We ran PBEsol on the (11-20) face of InAlP$_{2}$ (P3m1) (4.0 Å thin film) and found that its average nearest-neighbour interatomic distance is 2.353 Å, its slab thickness between the outermost nuclei is 2.606 Å and its closest atom–atom distance is 2.308 Å. When Na$_{2}$Cd$_{3}$Se$_{3}$S (R3m) is calculated with PET-OMAD-S (machine-learned potential), the cell volume per atom is 26.8 Å3/atom. When an I-on-Se substitution (site 2 of 2) in Hf$_{2}$SSe$_{2}$Te (P3m1) (I doping level: 25%) is calculated with LDA, the near-Fermi-level density of states (DOS, window half-width ≈ 0.4 eV) is 0.270 states/eV per atom. We ran MACE-MPA-0 (machine-learned potential) on Pd (Fm-3m) and found that its cell volume per atom is 15.5 Å3/atom. In experiments on it, the volume is 14.75 Å³/atom (diffraction). When a Ge-on-Ga substitution in GaAl$_{2}$ (P-3m1) (substituted fraction x = 1/9) is calculated with PET-MAD-S 1.6 (machine-learned potential), the ΔE$_{sub}$ is 0.42 eV. We ran r2SCAN on K5SrCaP3 (I-4m2) and found that its shear modulus (VRH average) is 14.43 GPa, its modulus of elasticity (Hill average) is 35.96 GPa, its Poisson's ratio (Hill) is 0.246, its speed of sound (longitudinal, polycrystalline) is 4.485 km/s, its isotropic aggregate V$_{S}$ is 2.603 km/s and its Debye temperature derived from elastic moduli is 269.6 K. We ran LDA (VWN)+SOC on In$_{2}$Te$_{3}$ (R-3m) and found that its near-Fermi-level density of states (DOS, window half-width ≈ 0.2 eV) is 0.293 states/eV per atom. We ran PBE on Cs$_{2}$GaBSe$_{6}$ (P2$_{1}$) and found that its mean separation ⟨d⟩ between boron and its 4 closest neighbors is 2.075 Å and its mean separation ⟨d⟩ between gallium and its 4 closest neighbors is 2.449 Å. We ran LDA on HfSnO$_{4}$ (P-4m2) and found that its computed band gap is 1.83 eV. We ran RPBE on hexagonal GaN (remark: doubtful: it includes the strain energy of another functional's geometry) and found that its ΔH$_{f}$ is -0.21 eV/atom. Experiment gives it a formation enthalpy of -130 kJ/mol, or -0.67 eV per atom (a quantity whose measured values have been debated). When the (11-20) face of CdZnSeTe (P3m1) (4.3 Å thin film) is calculated with PBE+D3(BJ) (remark: doubtful: it includes the strain energy of another functional's geometry), the E$_{surf}$ is 0.28 J/m2. When the (11-20) face of YScAl$_{2}$N$_{4}$ (R-3m) (7.8 Å thin film) is calculated with PBEsol, the average nearest-neighbour interatomic distance is 2.026 Å, the slab thickness between the outermost nuclei is 6.826 Å and the closest atom–atom distance is 1.928 Å. We ran PBE on the (11-20) surface of ZrWN2 (P-6m2) (5.5 Å film) and found that its near-Fermi-level density of states (DOS, window half-width ≈ 0.2 eV) is 0.204 states/eV per atom. When Ca4P2O (Fmmm) (under +1.5% of biaxial strain in the (110) plane (on the ordered crystal's own axes)) is calculated with LDA, the lattice constant a is 6.161 Å, the lattice constant b is 6.330 Å and the lattice parameter c is 14.95 Å. When Au (Fm-3m) is calculated with SevenNet-l3i5 (machine-learned potential), the shear modulus (VRH average) is 9.85 GPa, the modulus of elasticity (Hill average) is 28.87 GPa, the elastic stiffness coefficient c$_{11}$ is 154.2 GPa, the elastic stiffness coefficient c$_{12}$ is 131.5 GPa, the elastic stiffness coefficient c$_{44}$ is 8.96 GPa and the Poisson's ratio (Hill) is 0.465. Measurements on Au (Fm-3m) find a shear modulus of 27 GPa, a Young's modulus of 81 GPa (hard), a C11 of 186 GPa (single crystal, 298 K, adiabatic), a C12 of 169.7 GPa (single crystal, 0 K), a C44 of 41.5 GPa (fcc, single crystal, 298 K) and a Poisson's ratio of 0.44 (annealed). When ScTiFe2O6 (R3) is calculated with r2SCAN (remark: not the ground state), the highest spin moment of any atom is 3.899 Bohr magnetons. We ran SCC-DFTB (tight binding) on the (10-10) face of hcp Ag (7.5 Å thin film) and found that its E$_{surf}$ is 1.11 J/m2. Experimentally, Ag (Fm-3m) has a mean surface energy of 1.14 J/m². When BeTe (F-43m) is calculated with r2SCAN, the cell volume per atom is 22.6 Å3/atom. We ran r2SCAN on K$_{3}$TaNb$_{2}$O$_{9}$ (Amm2) and found that its ΔH$_{f}$ is -2.87 eV/atom. We ran PBEsol on HgZn2SeTe2 (Imm2) (remark: without LO-TO splitting) and found that its highest optical phonon frequency at Γ is 195 cm-1. When a Ta-on-Nb substitution in Tl$_{3}$NbSe$_{4}$ (I-43m) (substituted fraction x = 1/4) is calculated with PBE, the lattice constant a is 8.048 Å, the average distance from the impurity site to the 4 nearest atoms is 2.418 Å and the relative change in volume per atom is 0.246 %. When the (11-20) surface of In2GaSb3 (P3m1) (6.8 Å film) is calculated with RPBE+D3 (remark: doubtful: it includes the strain energy of another functional's geometry), the E$_{surf}$ is 0.54 J/m2. We ran PBE+D3 on the (010) face of Al$_{2}$B$_{3}$P$_{5}$ (Cm) (6.8 Å thin film) (remark: doubtful: it includes the strain energy of another functional's geometry) and found that its E$_{surf}$ is 1.20 J/m2. We ran PBEsol on an As-on-O substitution in Li$_{8}$S$_{3}$O (Pm-3m) (substituted fraction x = 1/4) (remark: doubtful: it includes the strain energy of another functional's geometry) and found that its ΔE$_{sub}$ is 4.19 eV.